Compound	Space group	System	Functional	Remark	Result	observed
AuTlS2	P4/mbm	(100) surface, 7.4 Å film	HSE06	-	calculated smallest direct gap 1.695 eV	-
CaSb7Te6	Cm	middle pair	SOGGA	doubtful: it includes the strain energy of another functional's geometry	defect–defect interaction energy (negative if attractive) 1.760 eV	-
GeBi4Se7	P-3m1	Zn substituting for Bi (site 2 of 2), 1 in 12	HSE06	doubtful: it includes the strain energy of another functional's geometry	substitutional energy 0.58 eV	-
ZnVAlO4	Imma	-	HSE06	-	maximum spin magnetic moment on a single atom 1.655 μ_B	-
Ni2GaP	P21/c	(010) surface, 8.4 Å film	LDA	-	E_vac − EF 4.89 eV	-
Ti2WAl	P4/mmm	point defect Ni(Al), 1 in 8	PBEsol	-	substitutional energy 0.78 eV	-
Ti13Ni2	P-1	-	HSE06	-	D(E) averaged from about 0.4 eV below to about 0.4 eV above EF 0.686 states/eV per atom	-
Ta2WTiC4	Cmmm	neutral point defect Ta(W), 32-atom cell, from the pure elements	PBEsol	-	formation energy E_f -1.51 eV	-
K2HgTe2	C2/m	-	HSE06	-	calculated smallest direct gap 2.428 eV; harmonic mean of the directional hole effective masses 1.017 mₑ	-
Au7AgIn2Sb2	C2/m	point defect P(Sb), 1 in 4	r2SCAN	-	unit cell dimension a 5.618 angstrom; cell length b 5.617 angstrom; c-axis length 16.84 angstrom; ⟨dNN⟩ (dopant site, 5-fold coordination) 2.753 angstrom; relative change in volume per atom -2.034 %	-
K2YBiS4	P2/m	neutral point defect Y(K) (site 2 of 2), 32-atom cell	mTASK	doubtful: the moment doesn't fit the electron count, so bands are partly filled on this k-mesh	net spin magnetic moment per cell 1 μ_B; maximum spin magnetic moment on a single atom 0.410 μ_B	-
CaPdNiP2	I-4m2	-	PBEsol	-	C33 232.4 GPa; C44 71.28 GPa; Poisson's ratio νH in the Hill approximation 0.297; aggregate compressional wave velocity VP 5.977 km s⁻¹; polycrystalline shear wave velocity 3.213 km s⁻¹; θD^el 432.1 K	-
Y6As2PS3	P-1	Br substituting for S (site 2 of 2), 1 in 9	HISS	-	D(E) averaged from about 0.4 eV below to about 0.4 eV above EF 0.278 states/eV per atom	-
Co2Pt3Ni4	C2/m	-	PET-OMat-S (machine-learned potential)	-	volume 12.6 Å³/atom	-
copper aluminum telluride	Pm	-	TASK	-	calculated VBM–CBM gap 1.81 eV	CuAlTe2 (I-42d): band gap 2.06 eV
PtCu3	C2/m	-	PBEsol	-	D(E) averaged from about 0.4 eV below to about 0.4 eV above EF 0.333 states/eV per atom	-
CoNiZnGe	F-43m	(110) surface, 6.0 Å film	BEEF-vdW	doubtful	D(E) averaged from about 0.2 eV below to about 0.2 eV above EF 0.690 states/eV per atom	-
Sc8As2Se5S	Immm	-	PBEsol	-	calculated VBM–CBM gap 0.00 eV	-
Fe4CoPt3	C2/m	point defect Pd(Pt) (next to 4 Co and 8 Fe), 1 in 12	BEEF-vdW	-	D(E) averaged from about 0.4 eV below to about 0.4 eV above EF 0.878 states/eV per atom; spin polarisation near the Fermi level -57.23 %; net spin magnetic moment per cell 56.59 μ_B; maximum spin magnetic moment on a single atom 2.922 μ_B	-
KSb2Se4	P-1	neutral point defect Se(Sb) (5-fold site), 28-atom cell	TASK	-	calculated largest eigenvalue gap in the neighborhood of the Fermi level 0.854 eV; calculated energy gap between occupied and unoccupied states 0.339 eV	-
Ga2Al3N5	R3m	-	HSE06	-	calculated largest eigenvalue gap in the neighborhood of the Fermi level 4.196 eV; calculated energy gap between occupied and unoccupied states 4.196 eV	Ga2Al3N5 (alloy, P63mc): band gap 5.0 eV (film, 10 K, band-edge photoluminescence peak)
HfSn2S4Se2	C2/m	two-dimensional structure, 1 layer	PET-OMat-S+D3(BJ) (machine-learned potential)	-	cleaving energy 0.34 J/m^2	-
Ag2Te2S	C2/m	-	PBEsol	-	volume 26.1 Å³/atom	-
Ca4Cu	P-1	-	r2SCAN	-	unit cell dimension a 6.335 angstrom; cell length b 7.511 angstrom; c-axis length 8.528 angstrom	-